Calculated properties

crystal, space group, system, lab value, method, result
Sn2InNi9, "P4/mmm, tetragonal", -, -, GGA-PBEsol, unit cell dimension a 3.680 Å; lattice parameter c 11.03 Å; D_calc 9.786 g cm⁻³; average nearest-neighbor distance 2.591 Å
Ru2MoTi3, "P4/mmm, tetragonal", -, -, r²SCAN, unit cell dimension a 3.086 Å; lattice parameter c 9.382 Å; D_calc 8.211 g cm⁻³; average nearest-neighbor distance 2.675 Å
TiZrThO6, "Cm, monoclinic", "ε_[100] = +1.6%, uniaxial", -, HSE, unit cell dimension a 10.42 Å; b lattice parameter 3.876 Å; lattice parameter c 7.138 Å; D_calc 6.252 g cm⁻³; average nearest-neighbor distance 1.997 Å; shortest Th–X distance (X in the first shell) 2.313 Å
Fe2CoNiGe8, Immm, +1.6% biaxial strain in the (010) plane, -, GGA-PBEsol, unit cell dimension a 6.179 Å; b lattice parameter 8.023 Å; lattice parameter c 8.183 Å; D_calc 6.635 g cm⁻³; average nearest-neighbor distance 2.301 Å; shortest Ni–X distance (X in the first shell) 2.292 Å
Sn3Br2I4, P-3m1, at 4 GPa, -, r2SCAN+rVV10, unit cell dimension a 4.211 Å; lattice parameter c 19.45 Å; D_calc 5.690 g cm⁻³; average nearest-neighbor distance 3.027 Å; shortest Br–X distance (X in the first shell) 2.929 Å; longest Br bond length in the first coordination shell 2.929 Å
Ge2SiC, "R-3m, rhombohedral", external pressure of 1.5 GPa, -, r2SCAN+rVV10, unit cell dimension a 3.707 Å; lattice parameter c 35.40 Å; D_calc 4.384 g cm⁻³; average nearest-neighbor distance 2.129 Å; shortest Ge–X distance (X in the first shell) 1.933 Å; longest Ge bond length in the first coordination shell 2.360 Å
RhCuF6, "P-31c, trigonal", -, -, r²SCAN, unit cell dimension a 4.793 Å; lattice parameter c 9.040 Å; D_calc 5.178 g cm⁻³; average nearest-neighbor distance 1.946 Å
Mo3Si4C7, "R3m, rhombohedral", external pressure of 7.5 GPa, -, r²SCAN, unit cell dimension a 3.070 Å; lattice parameter c 56.72 Å; D_calc 5.213 g cm⁻³; average nearest-neighbor distance 1.896 Å; shortest C–X distance (X in the first shell) 1.845 Å; longest C bond length in the first coordination shell 2.088 Å
Sn4Si3, "R3m, rhombohedral", +1% (0001) biaxial strain, -, r²SCAN, unit cell dimension a 4.343 Å; lattice parameter c 73.92 Å; D_calc 4.614 g cm⁻³; average nearest-neighbor distance 2.604 Å; shortest Sn–X distance (X in the first shell) 2.601 Å; longest Sn bond length in the first coordination shell 2.832 Å
C10H10O4Te2, "P-1, triclinic", external pressure of 1.5 GPa, -, HSE06+D3, unit cell dimension a 5.425 Å; b lattice parameter 6.613 Å; lattice parameter c 8.116 Å; D_calc 2.742 g cm⁻³; average nearest-neighbor distance 1.198 Å; shortest Te–X distance (X in the first shell) 2.093 Å
C8H20Cl4Se2Sn, "P21/c, monoclinic", external pressure of 0.5 GPa, "C8H20Cl4Se2Sn (P21/c): a = 7.124, b = 11.536, c = 10.243 Å (single crystal, 120 K, single-crystal X-ray diffraction, on the paper's own axes)", r2SCAN+D3(BJ), unit cell dimension a 6.942 Å; b lattice parameter 11.31 Å; lattice parameter c 10.08 Å; D_calc 2.261 g cm⁻³; average nearest-neighbor distance 1.333 Å; shortest Se–X distance (X in the first shell) 1.963 Å
MgHf2Ni9, P4/mmm, +1.6% biaxial strain in the (001) plane, -, r²SCAN, unit cell dimension a 3.727 Å; lattice parameter c 10.73 Å; D_calc 10.13 g cm⁻³; average nearest-neighbor distance 2.568 Å; shortest Ni–X distance (X in the first shell) 2.544 Å; longest Ni bond length in the first coordination shell 2.636 Å